DFT results

With DFT-PBEsol, we obtain for ordered Mo0.5W0.5O3 in P2_1/m (2 + 2 superlattice) an atomic volume of 13.9 Å^3/atom.
With DFT (LDA), we obtain for a sheet of InSe (two layers, turned 180°, Se over a hollow) a VBM depth below vacuum of 5.82 eV.
Calculations on a 2D form of BiAsSe2Te (two layers, parallel, Te over Bi) with PET-OMat-S+D3(BJ) (machine-learned potential) yield a bilayer binding energy of 0.380 J m⁻².
Calculations on Rb4KNaAu2O2 in P4/mmm (1 + 1 superlattice) with HSE06@PBE yield a calculated bandgap energy of 1.72 eV.
With rev-vdW-DF2, we obtain for a 2D form of plumbous chloride (two layers, parallel, Cl over Pb) a lattice parameter a of 4.345 Å, an average nearest-neighbor distance ⟨d_NN⟩ of 2.921 Å, a vertical distance between the top and bottom atoms of 8.617 Å and a vertical separation of the two layer centers of 5.615 Å.
With DFT-PBEsol, we obtain for AlInGaP3 in Pc (2 + 2 superlattice) (remark: doubtful) an orientationally averaged effective hole mass (harmonic average) of 0.274 m0.
With DFT (LDA), we obtain for InLiO in P4/mmm (remark: doubtful: it includes the strain energy of another functional's geometry) a ΔH_f of -1.29 eV/atom.
With DFT (LDA), we obtain for germanium(IV) oxide in I4_1/amd an atomic volume of 10.1 Å^3/atom. Measurements on GeO2 (P42/mnm) find a volume of 9.22 Å³/atom (diffraction).
Calculations on a 2D form of copper monoiodide (two layers, parallel, I over Cu) with revPBE+D3(BJ) yield a VBM depth below vacuum of 4.57 eV.
Calculations on TaAsP in P4/mmm (1 + 1 superlattice) with PET-OMAD-S (machine-learned potential) yield an atomic volume of 15.2 Å^3/atom.
With DFT-PBEsol, we obtain for KLaSb in Imm2 a ρ of 4.772 g/cm³, an average nearest-neighbor distance ⟨d_NN⟩ of 3.297 Å, a lattice parameter a of 4.662 Å, a cell length b of 5.110 Å, a length of lattice vector c of 17.52 Å and a mean separation ⟨d⟩ between antimony and its 9 closest neighbors of 3.446 Å.
With PET-MAD-S 1.6 (machine-learned potential), we obtain for Ga2NP in P3m1 a ΔH_f of -0.31 eV/atom.
With DFT-PBE, we obtain for ordered Sn0.5Ge0.5 in R-3m a density of electronic states g(E) within roughly 0.4 eV on either side of the Fermi level of 0.207 states/eV per atom.
Calculations on TiVCo4Sn2 in P4/mmm (1 + 1 superlattice) with DFT-PBEsol yield an atomic volume of 13.3 Å^3/atom.
Calculations on CaCdCl4 in C2/m with PBE+D3(BJ) yield a ρ of 3.131 g/cm³, an average nearest-neighbor distance ⟨d_NN⟩ of 2.670 Å, a lattice parameter a of 11.71 Å, a cell length b of 3.971 Å, a length of lattice vector c of 6.845 Å and a conventional unit cell angle β of 101.3 deg.
With HSEsol, we obtain for a 2D form of zirconium disulphide a calculated bandgap energy of 1.85 eV.
Calculations on CoPdNi in P3m1 with DFT (LDA) yield a net spin moment of 0.90 μB/atom.
With HSE06@PBE, we obtain for a 2D form of dibismuth tritelluride (two layers, parallel, Te over Te) a calculated direct band gap of 1.318 eV.
With DFT-PBE, we obtain for Sn2TeSe in P4/mmm a ρ of 6.077 g/cm³, an average nearest-neighbor distance ⟨d_NN⟩ of 3.119 Å, a lattice parameter a of 4.410 Å, a length of lattice vector c of 6.237 Å and a mean separation ⟨d⟩ between tellurium and its 6 closest neighbors of 3.119 Å.
Calculations on HgPbMg2Se4 in P3m1 (1 + 1 superlattice) with HSE06@PBE yield a calculated bandgap energy of 1.60 eV.
With DFT-r2SCAN, we obtain for In2GaAs2Sb in P3m1 an atomic volume of 28.6 Å^3/atom.
With DFT (LDA), we obtain for NbWRe2P4 in Pmm2 (1 + 1 superlattice) a density of electronic states g(E) within roughly 0.4 eV on either side of the Fermi level of 0.494 states/eV per atom.
With DFT (LDA), we obtain for ZnCdHg2S2Te2 in P3m1 (2 + 2 superlattice) an atomic volume of 27.2 Å^3/atom.
Calculations on Ru4Ir2CoNi in Pmmn (2 + 2 superlattice) with DFT-PBE yield a density of electronic states g(E) within roughly 0.4 eV on either side of the Fermi level of 1.317 states/eV per atom.